Calculated properties

[r²SCAN] NbTaCs2O6 (space group P4/mmm, no. 123): C33 = 365.0 GPa, C44 = 123.3 GPa, Poisson's ratio (Hill) = 0.225, polycrystalline longitudinal elastic wave velocity v_l = 6.874 km/s, S-wave velocity of the polycrystalline material = 4.098 km/s, Debye temperature from elastic constants = 561.1 K
[PBE+D3(BJ)] TiZrTaNbS8 (space group P2/m), on the lattice of HfZrTaNbS8: mean nearest-neighbour distance = 2.470 angstrom, average distance from the Ti site to its 6 nearest neighbors = 2.453 angstrom
[GGA-PBE] In3Cu5O4 (space group C2/m), at 15 GPa: V/N = 13 Å³/atom
[GGA-PBE] MoTiK2O6 (space group P4/mmm, no. 123), P = 5 GPa: V/N = 12 Å³/atom
[GGA-PBEsol] Bi2O2Te (space group I4/mmm, no. 139), lattice fixed to that of Bi2O2Se: incompressibility = 119 GPa
[SevenNet-l3i5 (machine-learned potential)] Sn2CaBaO6 (space group Pmm2, no. 25) (remark: without LO-TO splitting): top zone-centre optical mode = 715 cm^-1
[MACE-MPA-0 (machine-learned potential)] TiSi6C7 (space group R3m), -0.75% biaxial strain in the (0001) plane: V/N = 11 Å³/atom
[GGA-PBEsol] CdSiN2 (space group R3m, no. 160) (remark: without LO-TO splitting): top zone-centre optical mode = 1064 cm^-1
[LDA] Hf3TiSSe7, sheet: CBM depth below vacuum = 5.5 eV
[r²SCAN] alpha-PbO: calculated VBM–CBM gap = 1.6 eV [expt.: band gap = 1.9 eV (tetragonal, indirect)]
[PBE0@PBE] ZrHfO4 (space group Pmmn, no. 59), +1.5% (001) biaxial strain, out-of-plane dimension fixed: calculated minimum direct band gap = 6.865 eV
[GW (G₀W₀@PBE)] SnO2 (space group P-3m1, no. 164): calculated VBM–CBM gap = 3.2 eV [expt.: SnO2 (phase not stated): band gap = 3.6 eV (bulk, approximate)]
[GGA-PBE] ZrGeSi4N8 (space group Pm): low-frequency dielectric constant = 10
[r²SCAN] Y2ScInN4 (space group R3m): V/N = 13 Å³/atom
[PET-OMat-S+D3(BJ) (machine-learned potential)] MgSiN2 (space group R3m, no. 160) (remark: without LO-TO splitting): top zone-centre optical mode = 1040 cm^-1 [expt.: MgSiN2 (wurtzite-derived orthorhombic, Pna21): highest zone-centre phonon = 1026 cm⁻¹ (powder, Raman)]
[LDA] Al2Cu (space group P-3m1), +2% biaxial strain in the (0001) plane, other dimensions held (remark: without LO-TO splitting): top zone-centre optical mode = 333 cm^-1
[LAK] InScSiGeO7 (space group C2, no. 5), C2 site ordering, fraction of unlike pairs = 100% (remark: doubtful: it includes the strain energy of another functional's geometry): total energy with respect to the P1-ordered phase = 0.746 meV/atom
[GGA-PBEsol] ZnSe (space group Fm-3m): V/N = 18 Å³/atom [expt.: ZnSe (F-43m): volume = 22.55 Å³/atom (diffraction)]
[LDA] α-PbO2 (space group Pbcn), +2% biaxial strain in the (100) plane, other dimensions held (remark: doubtful: it relaxed to a cell whose proportions differ from the given one's by over 8%): lowest zone-centre optic mode frequency (negative when imaginary) = 57.69 cm^-1
[rSCAN] face-centered cubic Co: V/N = 11 Å³/atom [expt.: volume = 11.13 Å³/atom (diffraction)]
[r²SCAN] NbGaC2 (space group P63mc, no. 186): electron effective mass = 0.47 m₀
[GGA-PBEsol] TiZrCr2N4 (space group Pmm2, no. 25), uniaxial ε_[010] = +1.5%, ε_⊥ = 0: density of electronic states g(E) within roughly 0.2 eV on either side of the Fermi level = 0.274 states/eV per atom, near-E_F spin polarization = -47.41 %, maximum local spin moment = 2.291 μB, elastic strain energy = 3.388 meV/atom, applied uniaxial stress (σ > 0 for tension) = 7.640 GPa
[PET-OMAD-S (machine-learned potential)] SnSi4C5 (space group P3m1): heat of formation = 0.0 eV/atom
[GGA-PBEsol] AuLi2AsS4 (space group P-42m): heat of formation = -0.5 eV/atom